crystal  symmetry  case  lab value  functional  remark  result
TiCl3  -  substitutional Pb impurity at the Ti site in a sheet, site fraction 1/8  -  DFT (PBE)  -  total spin moment per cell 6 μB; maximum atom-resolved spin moment 0.814 μB
Zr3HfO8  I-42m  -  -  DFT (PBE)  -  a-axis length 5.111 angstrom; lattice constant c 10.54 angstrom
GaAlSb2  Pmn2_1  -  -  DFT (PBE)  -  bulk modulus 48 GPa
FeB-type TiSi(010)  -  d_slab = 3.6 Å  -  DFT (LDA)  -  electron work function 4.48 eV
Mo2SeTe3  P3m1  neutral antisite Se on the Mo sublattice (next to 3 Se and 3 Te), 24 atoms/cell  -  rev-vdW-DF2  -  avg. 1NN radial relaxation around the defect (+ outward, − inward) 0.176 angstrom; displacement d_max of the most displaced host atom 0.252 angstrom
ZrTi2N3  Immm  (010) surface, 6.6 Å film  -  PET-OMAD-S (machine-learned potential)  -  γ_surf 1.33 J m-2
Cd3MgO4  P3m1  -  -  AM05  doubtful: the gap is so narrow that the bands may be inverted  electron band mass 0.08 m_e
Sb2SSeTe  R3m  two-dimensional structure, 1 monolayer  -  DFT (LDA)  doubtful  electron affinity χ 4.66 eV
Ta2O5  Cmmm  neutral Ta vacancy, 28 atoms/cell  -  DFT (PBEsol)  -  avg. 1NN radial relaxation around the defect (+ outward, − inward) -0.096 angstrom; displacement d_max of the most displaced host atom 1.276 angstrom
ZnCa3O4  P-43m  -  -  vdW-DF2  doubtful  hole effective mass mh* harmonically averaged over directions 6.293 m_e
BiMn  -  thin (10-10)-oriented layer, around 11 angstroms thick, outermost bismuth swapped out for arsenic  -  DFT (PBE)  -  average distance from each atom to its closest neighbor 2.743 angstrom; geometric thickness (center to center of the outermost atoms) 8.971 angstrom; nearest-neighbor distance between a substituted site and the rest of the film 2.622 angstrom
AlScAs2  R-3m  substitutional Zn impurity at the Al site, site fraction 1/7  -  DFT (PBE)  -  a-axis length 3.822 angstrom; lattice constant c 18.74 angstrom; average distance from the impurity site to the 6 nearest atoms 2.716 angstrom; per-atom volume change ΔV/V0 0.331 %
α-SnSe  Pnma  two-dimensional structure, 2L  SnSe (alpha phase monolayer, staggered black-phosphorus type, Pnma): band gap 2.12 eV (monolayer, film, 4.2 K, scanning tunneling spectroscopy)  HSE06@PBE  -  calculated bandgap 1.25 eV
MoWS3Se  P3m1  neutral antisite Se on the Mo sublattice, 24 atoms/cell  -  hybrid DFT (HSE06)  -  calculated largest gap near EF 0.678 eV; calculated highest occupied to lowest unoccupied eigenvalue gap 0.245 eV
Ca3H2I4  I4/mmm  (100) surface, 4.5 Å film  -  DFT (PBEsol)  -  IP 6.18 eV
ZnCd5S6  P3m1  -  -  HSE06@PBE  -  calculated largest gap near EF 2.121 eV; calculated highest occupied to lowest unoccupied eigenvalue gap 2.121 eV
Sc3GaYN5  Cm  -  -  DFT (PBE)  -  calculated bandgap 0.62 eV
w-BN  P63mc  (11-20) surface, 5.1 Å film  -  DFT (PBE)  -  average distance from each atom to its closest neighbor 1.465 angstrom; film thickness (nucleus to nucleus) 3.727 angstrom; shortest interatomic contact 1.419 angstrom
TaScBa2O6  P4/mmm  substitutional Cl impurity at the O site (next to 1 Ta), site fraction 1/24  -  r2SCAN+D3(BJ)  -  ΔE_sub 3.64 eV
TiHfO4  I4_1/a  -  TiHfO4 (orthorhombic, Pbcn): optical gap 3.42 eV (nanostructure, nanocrystalline sputtered film, allowed indirect transition, optical transmission)  r2SCAN+SOC  -  calculated bandgap 3.70 eV
SnGe4STe4(11-20)  R3m  d_slab = 4.2 Å  -  DFT (PBEsol)  -  electron affinity χ 3.95 eV
gamma-Ge3N4  Fd-3m  -  -  hybrid DFT (HSE06)  -  calculated bandgap 3.45 eV
skutterudite IrSb3  -  neutral Ir vacancy, 32-atom cell, Sb-rich growth conditions  -  MS2  doubtful: it includes the strain energy of another functional's geometry  E_form 1.70 eV
AlGa2In2Sb5  Cm  -  -  DFT (PBE)  -  ΔEf -0.14 eV/atom